Computed values

Crystal; Space group; Case; Method; Remark; Result; lab value
tetragonal ordered Hf0.5Zr0.5O2; P-4m2; +1.6% equibiaxial strain in (001); GW (G0W0 from LDA); -; calculated band gap 5.70 eV; -
rhombohedral Ni3Au; R-3m; -; SevenNet-l3i5 (machine-learned potential); without LO-TO splitting; highest zone-center phonon 296 cm⁻¹; -
tetragonal germanium oxide; -; -; DFT (r2SCAN); -; bulk modulus 270 GPa; bulk modulus = 257.6 GPa (rutile structure, 298 K, adiabatic)
Ag2CdIn2S5; P3m1; -; PBE+D3(BJ); -; formation energy -0.31 eV per atom; -
zinc-blende boron monophosphide; F-43m; uniaxial strain ∥ [111]: +3%, transverse dimensions constant; GFN1-xTB (tight binding); -; calculated smallest direct gap 2.528 eV; BP (F-43m): smallest direct gap = 4.25 eV (film, photo- and electroreflectance)
cubic rhenium(VI) oxide; Pm-3m; -; DFT (r2SCAN); -; calculated band gap 0.00 eV; band gap = 0 eV (metallic, no gap)
Sn3Si5C4; P3m1; -; PET-OMat-S (machine-learned potential); without LO-TO splitting; highest zone-center phonon 797 cm⁻¹; -
monoclinic Mg4CdZnAs4; Pm; -0.5% equibiaxial strain in (100); HSE06@PBE; doubtful: the k-points may have missed a band edge, or a crossing of bands; calculated band gap 1.04 eV; -
trigonal HfTaNbC3; P3m1; uniaxial strain ε = -1% along [0001]; MACE-MPA-0 (machine-learned potential); -; "energy relative to the unstrained cell 1.756 meV/atom; uniaxial stress, positive in tension -4.828 GPa"; -
HgCd4S3Se2; Cm; on the lattice of HgZn4S3Se2; hybrid DFT (HSE06); -; calculated smallest direct gap 1.422 eV; -
In5Sb4As; R3m; -; DFT (PBEsol); -; "lattice constant a 4.553 Å; lattice constant c 55.73 Å; density 5.656 g/cm³; mean distance to the nearest neighbour 2.765 Å; shortest distance from As to its first shell of neighbours 2.643 Å; longest distance from As to its first shell of neighbours 2.732 Å"; -
orthorhombic Ti2CoNiSi2; Amm2; +3% equibiaxial strain in (010); DFT (PBEsol); -; "density of states within about 0.4 eV of the Fermi level 0.743 states/eV per atom; energy relative to the unstrained cell 23.43 meV/atom; mean in-plane stress, positive in tension 9.343 GPa"; -
Hf2Sn2S7Se; Cm; +3% uniaxial strain along [001]; DFT (PBEsol); -; volume 23.5 Å³ per atom; -
rhombohedral TiSi2N4; R3m; -; r²SCAN+rVV10; -; calculated band gap 1.99 eV; -
trigonal CdHgSeTe; P3m1; -; DFT (PBE); -; volume 33.2 Å³ per atom; -
monoclinic In2Al8P5Sb5; Cm; uniaxial strain ε = +1.5% along [010]; DFT (r2SCAN); -; volume 25.8 Å³ per atom; -
trigonal ordered WSe0.25Te1.75; P3m1; +1% equibiaxial strain in (0001); rev-vdW-DF2; -; volume 25.2 Å³ per atom; -
orthorhombic Cr2Ag10Al3; Immm; -; DFT (PBE); -; formation energy 0.08 eV per atom; -
tetragonal Fe2CoAu; P4/mmm; (110) in-plane biaxial strain of -4.5%, no out-of-plane cell relaxation; SevenNet-l3i5 (machine-learned potential); doubtful: it relaxed to a cell whose proportions differ from the given one's by over 8%; "energy relative to the unstrained cell 76.06 meV/atom; mean in-plane stress, positive in tension -21.26 GPa"; -
rhombohedral AlBiFe2O6; R3; uniaxial strain ε = -0.75% along [0001]; MACE-MPA-0 (machine-learned potential); -; "energy relative to the unstrained cell 0.368 meV/atom; uniaxial stress, positive in tension -1.380 GPa"; -
Zn3InAlO6; R3m; -; DFT (PBE); -; "lattice constant a 3.295 Å; lattice constant c 41.89 Å; density 5.489 g/cm³; mean distance to the nearest neighbour 1.977 Å"; -
monoclinic ordered Ge1.5Si1.5N4; C2; -1% equibiaxial strain in (100); DFT (PBEsol); doubtful; hole mass (harmonic mean over directions) 1.335 m_e; -
ZnSnN2; F-43m; -; DFT (PBE); -; volume 14.1 Å³ per atom; -
hexagonal Y2F3Cl3; P-6m2; -; BLYP; doubtful: it includes the strain energy of another functional's geometry; formation energy -2.96 eV per atom; -
trigonal MgCoO2; P3m1; -; rigid-ion Morse (force field); not the ground state; bulk modulus 117 GPa; -
δ-niobium(III) nitride; -; -; PW91; -; "density of states within about 0.2 eV of the Fermi level 0.437 states/eV per atom; mean Fermi velocity 8.895 10⁵ m/s"; -
orthorhombic MnFe4Co2; Fmm2; -; MACE-MPA-0 (machine-learned potential); -; formation energy 0.02 eV per atom; -
cubic ordered Mg0.75Zn0.25S; Pm-3m; -1.5% equibiaxial strain in (001); LDA (VWN); -; calculated band gap 0.00 eV; -
monoclinic ordered Ge0.5Si2.5N4; Pm; uniaxial strain ε = +1% along [010]; GFN1-xTB (tight binding); -; electron effective mass 0.88 electron masses; -
W3Al; Pm-3n; -; DFT (PBE); -; bulk modulus 253 GPa; -
beta1-NiZn; P4/mmm; uniaxial strain ε = -3% along [100]; PET-OMat-S (machine-learned potential); -; "energy relative to the unstrained cell 4.474 meV/atom; uniaxial stress, positive in tension -4.151 GPa"; -
SiO2; Pna21; +3.6% uniaxial strain along [001], other dimensions held; DFT (PBEsol); -; "mean distance to the nearest neighbour 1.630 Å; shortest distance from O to its first shell of neighbours 1.629 Å; longest distance from O to its first shell of neighbours 1.632 Å"; -